Simulation summary

crystal  space group  case  functional  remark  result  lab value
Pb3ZrTi2O9  P4mm  -  MACE-MPA-0 (machine-learned potential)  without LO-TO splitting  highest zone-center phonon 884 cm⁻¹  -
lead iodide (PbI₂)  -  freestanding sheet  r2SCAN  -  electron effective mass 0.29 electron masses  -
monoclinic strontium vanadium chromium oxide (Sr₅V₂CrO₁₀)  No. 8  -  r2SCAN  -  magnetic moment 0.0 μB per atom  -
SiGe  P21/m  -  PBE  -  lowest optical phonon at the zone centre (negative if imaginary) 79.96 cm⁻¹  -
GeTaVS₆  -  freestanding sheet, uniaxially strained in-plane by +1.5%, normal to a shortest lattice vector  PBEsol  -  ionization energy 5.6 eV  -
Cr3Si-type Zr₃Hg  -  -  SevenNet-0 (machine-learned potential)  without LO-TO splitting  highest zone-center phonon 147 cm⁻¹  -
ZrSiS  P4/nmm  +1.6% biaxial strain in the (110) plane  PBEsol  -  lattice constant a 3.533 Å; lattice constant c 8.170 Å; density 4.931 g/cm³; mean distance to the nearest neighbour 2.576 Å; shortest distance from S to its first shell of neighbours 2.628 Å; longest distance from S to its first shell of neighbours 2.883 Å  unstrained ZrSiS (tetragonal layered, P4/nmm): a = 3.546, c = 8.055 Å; unstrained ZrSiS (tetragonal, P4/nmm): density 4.91 g/cm³ (directly measured density)
trigonal ordered In₀.₂₅Al₀.₇₅N  No. 156  -2.4% axial strain in the [0001] direction  PET-OMat-S (machine-learned potential)  -  energy relative to the unstrained cell 6.366 meV/atom; uniaxial stress, positive in tension -6.791 GPa  -
tetragonal tantalum tungsten telluride (TaWTe₈)  No. 89  -  PBE  -  volume 30 Å³ per atom  -
Cd5Sn  R32  +2% biaxial strain in the (0001) plane  revPBE  -  volume 26 Å³ per atom  -
monoclinic GaAl₂BN₄  No. 6  -  PBE  -  shortest distance from N to its first shell of neighbours 1.563 Å; longest distance from N to its first shell of neighbours 2.006 Å  -
trigonal indium gallium aluminum nitride (In₂GaAlN₄)  No. 156  -  GW (G0W0@PBE)  -  theoretical smallest direct gap 1.110 eV  -
rhombohedral GePb₄C₅  No. 160  -  LDA  -  density of states within about 0.2 eV of the Fermi level 0.260 states/eV per atom  -
orthorhombic intermetallic LuTiNi₁₁  No. 44  -  PBE  -  magnetic moment 0.1 μB per atom  -
trigonal ordered GaTe₀.₂₅Se₀.₇₅  No. 164  P3̄m1-ordered, unlike-pair fraction 0%  r²SCAN+D4  doubtful: it includes the strain energy of another functional's geometry  energy relative to the P-3m1 order with 17% unlike pairs -0.144 meV/atom  -
cubic intermetallic Zr₆Co₆Ni₁₇  No. 225  -  PBE  -  volume 13 Å³ per atom  -
orthorhombic In₄AlP₄As  No. 44  -  PBE+D3(BJ)  -  theoretical smallest direct gap 0.788 eV  -
trigonal SiH  No. 164  under biaxial strain of -3% in the (0001) plane, other dimensions fixed  GW (G0W0@PBE)  -  theoretical smallest direct gap 3.366 eV  -
monoclinic ordered Sn₀.₅Si₀.₅O₂  No. 9  -  PBE  -  volume 21 Å³ per atom  -
rhombohedral cobalt nickel silicide (CoNiSi₄)  No. 166  +2% axial strain in the [112̄0] direction  MACE-MPA-0 (machine-learned potential)  -  volume 13 Å³ per atom  -
monoclinic scandium copper indium oxide (ScCu₄In₃O₈)  No. 12  biaxially strained by +0.8% in the (001) plane  PBE  -  energy relative to the unstrained cell 0.977 meV/atom; mean in-plane stress, positive in tension 1.722 GPa  -
tetragonal ordered Sn₀.₂₅Si₀.₂₅Ge₀.₅  No. 122  biaxially strained by -2% in the (001) plane  PET-MAD-S 1.6 (machine-learned potential)  -  lowest optical phonon at the zone centre (negative if imaginary) 70.14 cm⁻¹  -
orthorhombic intermetallic ZrTaAl₄  No. 74  lattice parameters set to TiTaAl₄ values  PBE  -  mean distance to the nearest neighbour 2.736 Å; mean distance from the Zr site to its 12 nearest neighbours 2.881 Å  -
YSc2N3  Immm  -  PET-MAD-S 1.6+D3(BJ) (machine-learned potential)  -  shear modulus (Hill average) 147.1 GPa; Young's modulus (Hill average) 345.7 GPa  -
tetragonal barium indium silicide (BaIn₂Si₂)  No. 99  -  PET-OMat-S (machine-learned potential)  -  elastic constant C11 49.84 GPa; elastic constant C12 21.06 GPa; elastic constant C13 23.32 GPa; elastic constant C33 49.14 GPa; elastic constant C44 -5.67 GPa  -
orthorhombic CuBiSCl₂  No. 63  +2% [100] uniaxial strain, lateral dimensions fixed  PBE+D3(BJ)  doubtful  hole mass (harmonic mean over directions) 1.178 m_e  -
tetragonal vanadium tantalum carbide (VTaC₂)  No. 123  -  PBEsol  -  lattice constant a 3.051 Å; lattice constant c 4.297 Å; density 10.62 g/cm³; mean distance to the nearest neighbour 2.149 Å  -
orthorhombic gold silver antimonide (AuAg₂Sb₂)  No. 41  -  PBEsol  -  density 9.895 g/cm³; mean distance to the nearest neighbour 2.758 Å; lattice constant a 7.127 Å; lattice constant b 7.048 Å; lattice constant c 8.770 Å; mean distance from the Sb site to its 10 nearest neighbours 3.112 Å  -
orthorhombic intermetallic TiWAl₂Ru₂  No. 44  -  MACE-MPA-0 (machine-learned potential)  -  formation energy -0.3 eV per atom  -
rhombohedral intermetallic La₂TiCrCo₁₅  No. 160  -  PBE  -  largest spin moment on one atom 1.810 μB  -
trigonal K₃ClI₂  No. 164  biaxially strained by -2.4% in the (112̄0) plane  r2SCAN  -  lattice constant a 4.755 Å; lattice constant c 11.57 Å; density 2.917 g/cm³; mean distance to the nearest neighbour 3.286 Å; shortest distance from K to its first shell of neighbours 3.141 Å; longest distance from K to its first shell of neighbours 3.494 Å  -
tetragonal intermetallic TiAg₂  No. 139  at p = 9 GPa  optB88-vdW  -  theoretical band gap 0.0 eV  -